DFT results

Formula & Symmetry & System & experiment & Functional & Remark & Result \\
\hline
tetragonal Cu2CoPbSe4 (copper cobalt lead selenide) & I-42m & - & - & HSEsol & - & net moment 0.34 μB/atom \\
rhombohedral Ni-Fe compound NiFe & R-3m & - & NiFe (alloy, Fm-3m): ordered moment 2.6 μB (for Fe, neutron diffuse scattering) & r2SCAN meta-GGA & - & density of states within about 0.2 eV of the Fermi level 0.926 states/eV per atom; mean Fermi velocity 3.627 10⁵ m/s; spin polarisation near the Fermi level -70.64 %; largest spin moment on one atom 2.889 μB; energy relative to the P42/mmc structure 88.34 meV/atom \\
orthorhombic RuNi5Si6 (ruthenium nickel silicide) & Pmm2 & - & - & DFT (PBEsol) & - & volume 11.6 Å³/atom \\
tetragonal Mn-Al compound Mn2Al & I4/mmm & - & - & MACE-MPA-0 (machine-learned potential) & - & elastic constant C44 125.5 GPa; Poisson's ratio (Hill average) 0.263; longitudinal speed of sound in a polycrystal 6.372 km/s; transverse speed of sound in a polycrystal 3.616 km/s; elastic Debye temperature 527.7 K \\
triclinic Mg-Y-Zn-Cd compound MgY2Zn2Cd2 & P-1 & P-1 order with 43% unlike pairs & - & SG4 & doubtful: it includes the strain energy of another functional's geometry & energy of formation -0.29 eV/atom \\
orthorhombic Ti3NbSiC2 & Cmcm & - & - & r2SCAN+SOC & - & energy of formation -0.89 eV/atom \\
tetragonal Ti-Hf-In compound TiHfIn & P4/nmm & on the lattice of ScHfIn & - & DFT (PBEsol) & - & density of states within about 0.2 eV of the Fermi level 1.077 states/eV per atom \\
hexagonal Mn-Co compound MnCo3 & P63/mmc & on the lattice of WCo3 & - & HSE06 hybrid DFT & - & computed band gap 0.00 eV \\
orthorhombic MgInF5 (magnesium indium fluoride) & Immm & - & - & SevenNet-l3i5 (machine-learned potential) & - & volume 14.3 Å³/atom \\
tetragonal Y-Au-Hg compound Y4AuHg & P4/mmm & - & - & HSE06 hybrid DFT & doubtful: it includes the strain energy of another functional's geometry & energy of formation -0.45 eV/atom \\
CuCrO2 & P63/mmc & spins up-down-up-down & CuCrO2 (R-3m): ordered moment 2.8 μB (for Cr, give or take 0.2, the largest moment of an elliptical helix, at 5 K, by neutron diffraction, on a single crystal) & AM05 & - & largest spin moment on one atom 2.791 μB; energy relative to the parallel start -2.983 meV per Cr atom \\
rhombohedral CuVF6 (copper vanadium fluoride) & R-3 & - & - & r2SCAN meta-GGA & - & volume 11.8 Å³/atom \\
FeMo4CoAl6 & Amm2 & - & - & PET-OMat-S (machine-learned potential) & - & lowest optical phonon at the zone centre (negative if imaginary) -138.5 cm⁻¹ \\
tetragonal GeSe2 (germanium(IV) selenide) & I-42d & +0.8% biaxial strain in the (001) plane & - & TASK & - & mean electron mass 0.82 m_e \\
rhombohedral ordered Ga0.75Al0.25P0.625Sb0.375 & R3m & - & - & r2SCAN meta-GGA & - & volume 23.5 Å³/atom \\
orthorhombic Hf2AlO5 (hafnium aluminum oxide) & Cmcm & - & - & DFT-LDA & - & density of states within about 0.4 eV of the Fermi level 0.194 states/eV per atom \\
monoclinic PdCr2Te4 (palladium chromium telluride) & C2/m & - & - & r2SCAN meta-GGA & not the ground state & volume 24.3 Å³/atom \\
tetragonal Ti-Fe-Cd compound TiFe3Cd2 & P4/mmm & - & - & r2SCAN-L & doubtful: it includes the strain energy of another functional's geometry & energy of formation 0.20 eV/atom \\
orthorhombic Ti3IrPd2Ge2Si & Amm2 & - & - & SevenNet-l3i5 (machine-learned potential) & - & shear modulus (Hill average) 52.64 GPa; Young's modulus (Hill average) 143.0 GPa; Poisson's ratio (Hill average) 0.358; longitudinal speed of sound in a polycrystal 5.262 km/s; transverse speed of sound in a polycrystal 2.472 km/s; elastic Debye temperature 332.5 K \\
monoclinic Ti4CoSe8 (titanium cobalt selenide) & C2/m & - & - & PET-OMat-S (machine-learned potential) & - & shear modulus (Hill average) 38.11 GPa; Young's modulus (Hill average) 91.84 GPa; Poisson's ratio (Hill average) 0.205; longitudinal speed of sound in a polycrystal 4.274 km/s; transverse speed of sound in a polycrystal 2.604 km/s; elastic Debye temperature 315.2 K \\
tetragonal Ti-Mn-Au compound TiMnAu6 & P4/mmm & - & - & MACE-MPA-0 (machine-learned potential) & - & elastic constant C44 37.96 GPa; Poisson's ratio (Hill average) 0.412; longitudinal speed of sound in a polycrystal 3.237 km/s; transverse speed of sound in a polycrystal 1.254 km/s; elastic Debye temperature 162.6 K \\
monoclinic Ga4Al2P3As3 & Pm & +3.6% uniaxial strain along [100] & - & r2SCAN meta-GGA & - & longest distance from As to its first shell of neighbours 2.491 Å; mean transverse strain -0.773 % \\
trigonal ordered Mg0.25Zn0.75Se0.25Te0.75 & P3m1 & - & - & r2SCAN meta-GGA & - & energy of formation -0.71 eV/atom \\
Ta2MoSi2 & P4/mbm & - & - & DFT-LDA & - & energy of formation -0.53 eV/atom \\